* BaSr2IrO6 [C2/m]: MACE-MPA-0 (machine-learned potential) average volume per atom 16.4 Å³ per atom
* SrPd2InSn [P4/nmm]: PBEsol average volume per atom 22.8 Å³ per atom
* HfTi2C2N [P3m1]: r2SCAN average volume per atom 10.7 Å³ per atom
* Ga5N3As2 [#5]: PBEsol average volume per atom 15.1 Å³ per atom
* InAlTe3 [#9]: HSE06 average volume per atom 34.9 Å³ per atom
* Al4As3Sb [#6]: MACE-MPA-0 (machine-learned potential) average volume per atom 24.8 Å³ per atom
* Al3InGa6P10 [#1]: PBEsol average volume per atom 20.7 Å³ per atom
* tetragonal Na3SbS4 [P-421c]: r2SCAN average volume per atom 23.3 Å³ per atom [experimental value: volume 23.39 Å³/atom (diffraction)]
* AuAgIn [I4mm]: MACE-MPA-0 (machine-learned potential) average volume per atom 19.8 Å³ per atom
* L10 VIr [P4/mmm]: PBEsol average volume per atom 13.5 Å³ per atom [experimental value: volume 13.79 Å³/atom (diffraction)]
* TiGe [#63]: PBEsol average volume per atom 15.6 Å³ per atom
* TiFe2Al [Fm-3m]: r2SCAN average volume per atom 12.1 Å³ per atom
* Mo8IrRuPt4Ni2 [#44]: PBEsol average volume per atom 14.3 Å³ per atom
* Cu8Zn4Al7Ga [#42]: PBEsol average volume per atom 14.3 Å³ per atom
* Fe4PtNi3 [#160]: PBEsol average volume per atom 11.7 Å³ per atom
* Ag4TaNb3O12 [#229]: r2SCAN average volume per atom 12.4 Å³ per atom
* MgHg2S3 [Imm2]: r2SCAN average volume per atom 24.8 Å³ per atom
* TiPt [P4/mmm]: r2SCAN average volume per atom 15.3 Å³ per atom [experimental value: TiPt (Pm-3m): volume 16.26 Å³/atom (diffraction)]
* CsKNa2Te2 [P21/m]: PBEsol average volume per atom 36.8 Å³ per atom
* Li2SiSe2S [#36]: WC average volume per atom 21.7 Å³ per atom
* NaCuZnSnS4 [#82]: PBEsol average volume per atom 21.7 Å³ per atom
* Pt5B2 [C2/c]: r2SCAN average volume per atom 13.4 Å³ per atom
* Cs2CrF6 [#225]: PBEsol average volume per atom 19.6 Å³ per atom [experimental value: volume 20.40 Å³/atom (diffraction)]
* Hf2ZrVMn2Si4 [Cm]: r2SCAN average volume per atom 15.2 Å³ per atom
* Li5AgO4 [#12]: SevenNet-l3i5+D3(BJ) (machine-learned potential) average volume per atom 10.1 Å³ per atom
* Ag2AuSn [#63]: PBEsol average volume per atom 18.8 Å³ per atom
* BiSb3S2Se2Te2 [#8]: r2SCAN+D3(BJ) average volume per atom 28.6 Å³ per atom
* Sc2ZrN3 [P-3m1]: PBEsol average volume per atom 11.3 Å³ per atom
* Li2CdSiSe4 [#121]: r2SCAN average volume per atom 23.9 Å³ per atom
* CaPd2GeP [#42]: MACE-MPA-0 (machine-learned potential) average volume per atom 18.0 Å³ per atom
* YB2C2 [#140]: PET-OMAD-S (machine-learned potential) average volume per atom 10.0 Å³ per atom
* TiTa4Nb5 [P4/mmm]: PET-OMat-S (machine-learned potential) average volume per atom 18.1 Å³ per atom